PET-OMAD-S+D3(BJ) (machine-learned potential) gives sodium lithium chloride (NaLiCl2) [P4/mmm, no. 123] a volume of 18 Å³/atom. r2SCAN meta-GGA gives β-HgS [F-43m, no. 216] a volume of 26 Å³/atom. As measured, it has a volume of 25.05 Å³/atom (diffraction). PET-MAD-S 1.6 (machine-learned potential) gives MgZn3Sn2Si2N8 [C2, no. 5] a volume of 12 Å³/atom. r2SCAN meta-GGA gives calcium gold nitride (Ca2AuN) [Cmcm, no. 63] a volume of 20 Å³/atom. Measurements on it find a volume of 19.89 Å³/atom (diffraction). r2SCAN meta-GGA gives titanium vanadium silicide (TiVSi4) [F222, no. 22] a volume of 13 Å³/atom. CHGNet 0.3.0 (machine-learned potential) gives tin germanide (SnGe3) [Pmn21, no. 31] (remark: doubtful: it relaxed to a cell whose proportions differ from the given one's by over 8%) a volume of 27 Å³/atom. DFT (PBE) gives gamma-LiAlO2 a volume of 11 Å³/atom. In the lab, LiAlO2 (P41212) shows a volume of 10.52 Å³/atom (diffraction). PET-OMat-S (machine-learned potential) gives Ni2GeSi [Pmc21] a volume of 13 Å³/atom.